Calculated properties

Task: estimate the vdW-DF2 result for Ba₂LuAsO₆ (Fm3̄m).
Answer: bulk modulus B0 127 GPa

Task: estimate the DFT (PBEsol) result for the copper bismuth telluride CuBiTe (Pmn2₁).
Answer: bulk modulus B0 67 GPa

Q: What does DFT (PBEsol) give for aluminium orthovanadate (AlVO₄) (C2/m)?
A: The bulk modulus B0 is 171 GPa.

Q: What does PET-OMAD-S (machine-learned potential) give for the yttrium ruthenium phosphide YRu₆P₄ (P6̄m2)?
A: The bulk modulus B0 is 236 GPa.

Task: estimate the rVV10 result for Hf₂TaMoS₄Se₄ (C2/m) (remark: not the ground state).
Answer: bulk modulus B0 33 GPa

Q: What does SevenNet-0 (machine-learned potential) give for CdZn₄S₄Se (I4̄m2)?
A: The bulk modulus B0 is 65 GPa.

Q: What does PET-OMat-S (machine-learned potential) give for the strontium zinc oxide Sr₂Zn₃O₅ (Immm)?
A: The bulk modulus B0 is 105 GPa.

Q: What does PET-OMat-S (machine-learned potential) give for the indium aluminum sulfide InAlS₃ (R3c)?
A: The bulk modulus B0 is 79 GPa.

Task: estimate the PBEsol+D4 result for the silver bismuth fluoride AgBiF₄ (P4/mmm).
Answer: bulk modulus B0 83 GPa

Q: What does DFT (PBEsol) give for intermetallic La₂PtAgZn₄ (Amm2)?
A: The bulk modulus B0 is 86 GPa.

Task: estimate the PET-OMAD-S (machine-learned potential) result for the magnesium cadmium mercury sulfide MgCdHg₂S₄ (I4̄2m).
Answer: bulk modulus B0 58 GPa

Q: What does PET-OMat-S (machine-learned potential) give for Pt6Zn2N (Fm-3m)?
A: The bulk modulus B0 is 202 GPa.

Q: What does DFT (PBEsol) give for intermetallic Au₃Ag₂In (P6̄m2)?
A: The bulk modulus B0 is 122 GPa.

Task: estimate the PET-OMAD-S+D3(BJ) (machine-learned potential) result for the hafnium tantalum oxide HfTa₂O₇ (Pa3̄).
Answer: bulk modulus B0 45 GPa

Task: estimate the DFT (PBEsol) result for aluminium monoxycarbide (Al₂CO) (I4̄2d).
Answer: bulk modulus B0 159 GPa

Q: What does HSE06 hybrid DFT give for intermetallic HfRhPdZn (I4̄m2)?
A: The bulk modulus B0 is 178 GPa.

Q: What does MACE-MPA-0 (machine-learned potential) give for Rb₃GaP₂O₈ (C2/m)?
A: The bulk modulus B0 is 61 GPa.

Task: estimate the DFT (PBEsol) result for intermetallic Ta₂Nb₃Mn (R3̄m).
Answer: bulk modulus B0 205 GPa

Q: What does HSE06 hybrid DFT give for intermetallic ScPdPtSn (F4̄3m)?
A: The bulk modulus B0 is 148 GPa.

Q: What does SevenNet-l3i5 (machine-learned potential) give for intermetallic SrMgAgSn₂ (I4̄m2)?
A: The bulk modulus B0 is 40 GPa.

Q: What does DFT (PBEsol) give for the titanium nickel silicide TiNiSi (P6̄2m)?
A: The bulk modulus B0 is 188 GPa.

Task: estimate the PBE0-1/3+SOC result for the barium lead fluoride BaPb₃F₈ (Pm3̄m).
Answer: bulk modulus B0 70 GPa

Q: What does DFT (PBEsol) give for ordered Hf₀.₇₅Zr₀.₂₅N (Pmmm)?
A: The bulk modulus B0 is 280 GPa.

Task: estimate the DFT (PBEsol) result for Sr5CaAg4Hg2 (C2/m).
Answer: bulk modulus B0 34 GPa

Task: estimate the PET-OMAD-S (machine-learned potential) result for the barium gold phosphide Ba₂AuP (R3̄m).
Answer: bulk modulus B0 28 GPa

Q: What does PET-OMAD-S (machine-learned potential) give for intermetallic MoRu₂IrAl₂ (I4mm)?
A: The bulk modulus B0 is 242 GPa.

Task: estimate the DFT (PBEsol) result for the sodium lithium silver iodide NaLi₂AgI₄ (I4̄2m).
Answer: bulk modulus B0 17 GPa

Q: What does PET-OMAD-S (machine-learned potential) give for lanthanum aluminium oxide (LaAlO₃) (P2₁/m) (remark: doubtful: it relaxed to a cell whose proportions differ from the given one's by over 8%)?
A: The bulk modulus B0 is 85 GPa.
In the lab, LaAlO3 (rhombohedral perovskite, R-3c) shows a bulk modulus of 177 GPa (XRD).

Task: estimate the PET-OMat-S (machine-learned potential) result for intermetallic MgSc₂Sn (P4/mmm).
Answer: bulk modulus B0 64 GPa

Task: estimate the MACE-MPA-0 (machine-learned potential) result for SrAgGa3 (I4mm).
Answer: bulk modulus B0 45 GPa

Q: What does PET-OMat-S (machine-learned potential) give for Hg2SnSiP4 (I-4)?
A: The bulk modulus B0 is 62 GPa.

Task: estimate the DFT (PBEsol) result for BeHg4Se5 (I-4).
Answer: bulk modulus B0 56 GPa